## Au3Ag2Cu2Al2 (P3m1), at 6 GPa
DFT-LDA results
average DOS within approximately ±0.2 eV of the Fermi level: 0.272 states/eV per atom

## tetragonal W2MoPd3Si3 (I4mm, No. 107)
MS2 results
average DOS within approximately ±0.2 eV of the Fermi level: 0.833 states/eV per atom

## tetragonal Co10B4CTe (I422, No. 97)
DFT (PBE) results
lattice parameter along the a axis: 5.363 angstrom
cell parameter along the c axis: 10.44 angstrom
volumetric mass density: 8.537 g/cm^3
avg. NN distance r_NN: 2.037 angstrom
smallest first-neighbour distance of carbon: 2.092 angstrom
d_max from C to its first coordination shell: 2.092 angstrom

## CrSi2 (P6422), -0.75% biaxial strain in the (0001) plane
DFT-LDA results
remark: without LO-TO splitting
maximum zone-center phonon frequency (no LO-TO splitting): 495 cm⁻¹
observed: CrSi2 (P6222): highest zone-centre phonon = 456 cm⁻¹ (the highest Raman-active mode, at 295 K, by Raman spectroscopy, on a single crystal)

## cubic KEuHfWO6 (F-43m, No. 216)
PW91+U results
maximum local spin moment: 6.736 Bohr magnetons

## Al4SbAs3 (P-43m)
DFT (PBEsol) results
lattice parameter along the a axis: 5.802 angstrom
volumetric mass density: 3.863 g/cm^3
avg. NN distance r_NN: 2.499 angstrom
smallest first-neighbour distance of arsenic: 2.484 angstrom
d_max from As to its first coordination shell: 2.484 angstrom

## tetragonal Sr3Fe2O5Br2 (I4/mmm, No. 139), biaxially strained by +1% in the (001) plane
PBE+D3(BJ) results
remark: not the ground state
lattice parameter along the a axis: 3.956 angstrom
cell parameter along the c axis: 25.25 angstrom
volumetric mass density: 5.163 g/cm^3
avg. NN distance r_NN: 2.313 angstrom
smallest first-neighbour distance of strontium: 2.536 angstrom
d_max from Sr to its first coordination shell: 2.869 angstrom
observed: unstrained Sr3Fe2O5Br2 (I4/mmm): a = 3.96, c = 25.425 Å (powder XRD)

## monoclinic Nb2WTiO8 (Pm, No. 6), biaxially strained by -0.8% in the (001) plane
DFT (r2SCAN) results
atomic volume: 11.2 A^3/atom

## Sn3BiSb5Te12, nanosheet
DFT-LDA results
VBM depth below vacuum: 5.24 eV

## LiMnPO4 (Pnma), +2.4% biaxial strain in the (001) plane
DFT (PBE) results
magnetic moment: 0.71 Bohr magnetons per atom

## monoclinic AgIn4 (C2/m, No. 12)
PET-OMat-S (machine-learned potential) results
remark: without LO-TO splitting
maximum zone-center phonon frequency (no LO-TO splitting): 114 cm⁻¹

## cubic aluminum monophosphide, biaxially strained by -0.8% in the (001) plane
PBEsol+D3(BJ) results
min. optical phonon freq. at Γ (imag. as negative): 449.4 cm⁻¹

## trigonal Ag3AuI4 (P3m1, No. 156), biaxially strained by -1% in the (0001) plane
PET-OMAD-S+D3(BJ) (machine-learned potential) results
atomic volume: 27.8 A^3/atom

## Sn2NCl (P-4m2)
DFT (PBEsol) results
E_f: -0.11 eV atom⁻¹

## orthorhombic W2MoO9 (Cmmm, No. 65)
DFT (PBEsol) results
remark: doubtful: the gap is so narrow that the bands may be inverted
conduction-band effective mass: 0.22 m0

## tetragonal Sr2InSbO6 (P4/mmm, No. 123)
PBE+D3(BJ) results
bulk modulus: 125 GPa